Simulation summary

With rVV10, we obtain for C2Cl4S2 (P21/c, #14) (at 3 GPa) (remark: without LO-TO splitting) a maximum zone-center phonon frequency (no LO-TO splitting) of 797 cm⁻¹.

Calculations on hexagonal molybdenum monophosphide (+1.5% shear strain between [0001] and [11-20]) with HSE06 (remark: without LO-TO splitting) yield a maximum zone-center phonon frequency (no LO-TO splitting) of 435 cm⁻¹. Experiment gives unstrained MoP (P-6m2) a highest zone-centre phonon of 409 cm⁻¹ (single crystal, Raman at room temperature).